When TaRh [P4/nmm] is calculated with r²SCAN, the calculated bandgap energy is 0.00 eV. In experiments on TaRh (phase not stated), the band gap is 0 eV (a metal, no gap). We ran HSE on Cu3AsCl3 [Pm] and found that its calculated bandgap energy is 0.00 eV. When monoclinic Fe$_{10}$CoPd [C2/m] (-2% [010] uniaxial strain) is calculated with PBEsol+DMFT, the calculated bandgap energy is 0.00 eV. When orthorhombic ordered RbO$_2$I$_{0.25}$Cl$_{0.75}$ [Imm2] (uniaxial ε_[010] = +2%, ε$_⊥$ = 0) is calculated with HSE, the calculated bandgap energy is 3.13 eV. When La4Ti3O12 [R-3] (+1.6% biaxial strain in the (0001) plane) is calculated with r²SCAN, the calculated bandgap energy is 3.26 eV. In the lab, unstrained La4Ti3O12 (R-3) shows a band gap of 3.95 eV (powder, diffuse reflectance onset). We ran GGA-PBEsol on Mg2AgAlS4 [Ama2] and found that its calculated bandgap energy is 1.36 eV. We ran r2SCAN+rVV10 on monoclinic ZrVS$_3$Se [Pm] (+0.75% [010] uniaxial strain) and found that its calculated bandgap energy is 0.00 eV. When HgIrF6 [R-3] is calculated with DFT-LDA, the calculated bandgap energy is 0.00 eV. When monoclinic RePd$_6$Au$_2$ [C2/m] (+1% biaxial strain parallel to (010)) is calculated with AM05, the calculated bandgap energy is 0.00 eV. When B2 CoGa (+2.4% [001] uniaxial strain) is calculated with HSE, the calculated bandgap energy is 0.00 eV. We ran HSEsol on enargite Cu$_3$AsS$_4$ and found that its calculated bandgap energy is 0.95 eV. In the lab, Cu3AsS4 (Pmn21) shows a band gap of 1.24 eV. When rhombohedral RbNa$_2$P [R3m] (cell parameters taken from CsNa$_2$P) is calculated with DFT-LDA, the calculated bandgap energy is 0.00 eV. We ran HSE on orthorhombic Sr$_2$Y$_4$Au$_4$ZnAgIn$_6$ [Imm2] (cell parameters taken from Ca$_2$Y$_4$Au$_4$ZnAgIn$_6$) and found that its calculated bandgap energy is 0.00 eV. When trigonal BaCuTeO$_6$ [P312] is calculated with PBEsol+DMFT, the calculated bandgap energy is 0.00 eV. We ran rev-vdW-DF2 on trigonal ordered Hf$_{0.8}$Zr$_{0.2}$Se$_{1.6}$Te$_{0.4}$ [P3m1] (pressurized to 4 GPa) and found that its calculated bandgap energy is 0.00 eV. When AlIn2GaP3Sb [Pm] (+1.6% biaxial strain in the (001) plane, other dimensions held) is calculated with B3LYP, the calculated bandgap energy is 1.39 eV. When Ca2PtNi3 [R-3m] is calculated with HISS, the calculated bandgap energy is 0.00 eV. When orthorhombic CoGeO$_3$ [Cmcm] (cell parameters taken from MnGeO$_3$) is calculated with HSE, the calculated bandgap energy is 3.04 eV. When RuB [P-6m2] (at 1.5 GPa) is calculated with HSE12s, the calculated bandgap energy is 0.00 eV. When rock-salt HgO [Fm-3m] is calculated with GGA-PBEsol, the calculated bandgap energy is 0.00 eV. In the lab, HgO (Pnma) shows a band gap of 2.2 eV. We ran rSCAN on orthorhombic MoCr$_5$AlGa [Pmm2] (+2.4% biaxial strain parallel to (001)) and found that its calculated bandgap energy is 0.00 eV. When tetragonal V$_2$CuAl$_2$Ga [I4/mmm] is calculated with GGA-PBEsol, the calculated bandgap energy is 0.00 eV. We ran r2SCAN+SOC on CoSb2-type IrN$_2$ and found that its calculated bandgap energy is 0.36 eV. We ran WC on tetragonal FeCo$_2$Pd [P4/mmm] (cell parameters taken from FeCo$_2$Ni) and found that its calculated bandgap energy is 0.00 eV. When cubic Ba$_2$NiWO$_6$ [Fm$\bar{3}$m] is calculated with HSE, the calculated bandgap energy is 3.91 eV. When it is measured, the band gap is 3.2 eV (powder, UV-visible diffuse reflectance). We ran GGA-PBEsol on orthorhombic BaNb$_2$O$_6$ [Pmma] and found that its calculated bandgap energy is 1.93 eV. In experiments on BaNb2O6 (C2221), the band gap is 3.84 eV (powder, diffuse reflectance). We ran GAM on monoclinic Sn$_3$S$_2$Se [C2/c] (remark: doubtful: the gap is so narrow that the bands may be crossed or inverted) and found that its calculated bandgap energy is 0.13 eV. When double perovskite MgLa$_2$GeO$_6$ is calculated with RS-DDH, the calculated bandgap energy is 6.56 eV. We ran WC on trigonal Ga$_6$N$_2$P$_3$As [P3m1] ([1$\bar{1}$00], [0001] shear strain component = +4.5%) and found that its calculated bandgap energy is 0.00 eV. We ran BLYP on monoclinic SrLaF$_5$ [C2/c] and found that its calculated bandgap energy is 6.62 eV. When Hf4NiGaN2 [P-6m2] (on the lattice of Hf4ZnGaN2) is calculated with rSCAN, the calculated bandgap energy is 0.00 eV. We ran DD-r2SCANH on cubic SiF$_4$ [I$\bar{4}$3m] and found that its calculated bandgap energy is 15.57 eV.